Computed values

Au8Si3 (space group No. 72); r2SCAN meta-GGA; v_F (rms): 5.73 10⁵ m/s; ħω_p,a: 3.97 eV; b-axis plasma frequency: 3.27 eV; ω_p (E ∥ c): 4.63 eV
ordered MgSe0.5S0.5 (space group No. 115); HSEsol; volume per atom: 24.1 Å³ per atom
ZnMo2O4 (space group No. 216), spin-restricted; r2SCAN+U; density: 6.82 g/cm^3
Cs2PaUO6 (space group No. 225); r2SCAN meta-GGA; modulus of rigidity: 75 GPa; elastic modulus: 191 GPa
ordered In0.2Al0.8N (space group No. 82); r2SCAN+rVV10, quasi-harmonic to first order; r²SCAN orientation-averaged coefficient of linear thermal expansion at 300 K: 3.2 10⁻⁶/K; mean linear CTE (300–1000 K, r2SCAN): 5.0 10⁻⁶/K; r2SCAN-calculated mean Grüneisen constant at 300 K: 0.79; isochoric temperature derivative of pressure at 300 K from r2SCAN: 1.86 MPa/K
Sr4Ga8Ge15(111) slab (space group No. 121); r2SCAN+rVV10 (remark: may be polar); surface energy per unit area: 1.00 J/m^2
Cu3GeTa2NbO11 (space group No. 15); r2SCAN meta-GGA; volume per atom: 11.1 Å³ per atom
Li3InSn2(010) slab (space group No. 63); r2SCAN+rVV10; workfunction: 3.15 eV
BeGaBO4(12-32) slab (space group No. 148); r2SCAN meta-GGA; surface energy per unit area: 1.16 J/m^2
BiSbTe3(11-20) slab (space group No. 160); r2SCAN+rVV10; surface energy per unit area: 0.47 J/m^2
Ni3In2Sn (space group No. 191); r2SCAN meta-GGA; modulus of rigidity: 53 GPa; elastic modulus: 139 GPa
VCrAlGe (space group No. 216); r2SCAN meta-GGA; maximum on-site magnetic moment: 3.16 μ_B; spontaneous magnetization: 0.04 T; magnitude of the spin polarisation of the Fermi-level density of states: 16 %; energy of the lowest non-ferromagnetic order relative to the ferromagnetic state: -164 meV per magnetic atom
Mg6As3P (space group P-3m1), temperature: 300, mass of: P, mass: 75.0; Boltzmann equation in r2SCAN+rVV10, with P's mass set to 75; relative coherence contribution to the lattice thermal conductivity at 300 K (BTE, r2SCAN, one element's mass changed): 29.09 %; relative weight of four-phonon processes in the scattering of heat-conducting phonons at 300 K after changing the mass of one atomic species (r2SCAN Boltzmann transport): 16.7 %; phonon mean free path at 50% cumulative lattice thermal conductivity at 300 K (BTE, r2SCAN, one element's mass changed): 10.0 nm; BTE-calculated LTC along the a axis at 300 K using r2SCAN with one element assigned a different mass: 1.19 W/(m K); κ_l,b (300 K, BTE, r2SCAN, mass substitution on one element): 1.19 W/(m K); lattice thermal conductivity along the c axis at 300 K (BTE, r2SCAN, one element's mass modified): 1.39 W/(m K)
BaS8 (space group No. 5), element: Ba; r2SCAN, harmonic; r2SCAN frequency of the lowest optical mode at Γ (negative values denote imaginary frequencies): 37 cm^-1; highest zone-centre mode frequency from r²SCAN, neglecting LO–TO splitting: 480 cm^-1; lowest wavenumber of the cell-doubling phonons calculated with r2SCAN (negative if imaginary): 14 cm^-1; r2SCAN imaginary soft-mode frequency (most negative value, 0 if none): 0 cm^-1; highest r2SCAN phonon frequency: 482 cm^-1; r2SCAN phonon frequency averaged over all modes: 210 cm^-1
Ba6Ni5O15 (space group R32), temperature: 300; Boltzmann equation in PET-OMat, on a structure that the potential relaxed and DFT didn't; Tr(κ_L)/3 at 300 K (BTE, ML interatomic potential): 1.45 W/(m K); largest principal value of the lattice thermal conductivity tensor at 300 K (machine learning interatomic potential, phonon BTE): 1.82 W/(m K); phonon thermal conductivity κ_ph in the direction where it is lowest, from the Boltzmann equation with an ML potential at 300 K: 1.26 W/(m K); lattice thermal conductivity anisotropy ratio κ_max/κ_min at 300 K (BTE, machine-learned potential): 1.45; κ_L,avg (300 K, isotopically pure, BTE, MLIP): 1.45 W/(m K); mean relative phonon linewidth at 300 K (BTE, machine-learning potential): 6.76 %
Zn2Sn3Te5 (space group No. 160); r2SCAN with independent particles and HSE06's gap, where absorption reaches 1 per μm (remark: by direct transitions alone, 0.38 eV above the indirect gap); threshold energy hν for an absorption coefficient of 1 per micron: 1.04 eV
RhSbO4 (space group I41md); r2SCAN, harmonic; r2SCAN frequency of the lowest optical mode at Γ (negative values denote imaginary frequencies): 46 cm^-1; highest zone-centre mode frequency from r²SCAN, neglecting LO–TO splitting: 774 cm^-1; lowest wavenumber of the cell-doubling phonons calculated with r2SCAN (negative if imaginary): 102 cm^-1; r2SCAN imaginary soft-mode frequency (most negative value, 0 if none): 0 cm^-1; highest r2SCAN phonon frequency: 776 cm^-1; r2SCAN phonon frequency averaged over all modes: 409 cm^-1
BaB6O4N4 (space group No. 15); HSE06 hybrid DFT; magnetization M: 0.00 μ_B/atom
pirquitasite (Ag2ZnSnS4) (space group No. 82), bands: hse06, direction: fastest, kelvin: 300, field: 100, length: 50; ensemble Monte Carlo (on r2SCAN's valleys corrected by HSE06); average electron transit velocity for the first 50 nm traveled in a 100 kV/cm field: 2.61 10⁷ cm/s; Monte Carlo electron mobility along the field: 740 cm2/V·s
Cu6Zn2Al (space group No. 71); r2SCAN meta-GGA; ΔH_f: -0.12 eV atom⁻¹
brannerite-type MgV2O6; r2SCAN meta-GGA; volume per atom: 11.2 Å³ per atom [experiment: volume 11.28 Å³/atom (diffraction)]
Y2Ir3Ge5 (space group No. 72); r2SCAN meta-GGA; magnetization M: 0.00 μ_B/atom
LiPd2Ag2 (space group No. 194); r2SCAN meta-GGA; B_0: 107 GPa
zincospiroffite (Zn2Te3O8), temperature: 900, bands: hse06, carriers: electrons, doping: 19; perturbation theory (r2SCAN); ion-clamped dielectric constant passed to AMSET: 4.1